| compound | space group | system | method | result | expt. |
|---|---|---|---|---|---|
| Cu2MgO3 | Pmmn | - | derived from VASP (r2SCAN) and from the RPA on formation and cohesion (on r2SCAN's orbitals) | disagreement between the RPA's formation energy and the functional's 0.04 eV per atom | - |
| Pb2TeSe | R-3m | - | DFT-HSE06 | computed least direct gap 0.94 eV | PbSe0.5Te0.5 (alloy, Fm-3m): band gap 0.3 eV (300 K, optical gap) |
| CrO(PO4) | Pnma, No. 62 | - | r2SCAN+U+rVV10 | net magnetic moment 0.00 μB/atom | - |
| ZnAlPS | R3m, No. 160 | - | DFT-r2SCAN | bulk modulus 83 GPa | - |
| KBiS2 | R-3m, No. 166 | - | DFT-r2SCAN | density 4.75 g/cm³; energy above competing phases -68 meV/atom; cohesive energy 3.19 eV/atom | - |
| Zr2PbC | P63/mmc, No. 194 | - | DFT-r2SCAN | bulk modulus 125 GPa | - |
| hexagonal GeSb4Te7 | P-3m1, No. 164 | - | DFT-HSE06 | computed least direct gap 0.54 eV | - |
| ordered Hf0.5Zr0.5O2 | P21/c, No. 14 | - | DFT-r2SCAN | computed band gap 4.28 eV | - |
| CaFeO(AsO4) | P212121, No. 19 | - | DFT-HSE06 | largest atomic moment 3.86 μB; magnetisation 0.00 T; lead of parallel spins over the best other order -77 meV per magnetic atom | - |
| ZrTa2C2 | C2/c, No. 15 | - | r2SCAN+DMFT at 600 K with a fixed double counting, paramagnetic | paramagnet's gap by DMFT 0.0 eV; mass enhancement by DMFT 1.04; electronic heat capacity coefficient γ by DMFT, per formula unit 4.8 mJ/(mol K²); instantaneous local moment by DMFT 1.634 μB | - |
| γ-Ti3O5 | - | (10-1) surface | DFT-r2SCAN | work function 4.18 eV | - |
| CaGdO2 | I41/amd, No. 141 | - | DFT-HSE06 | computed band gap 0.00 eV | - |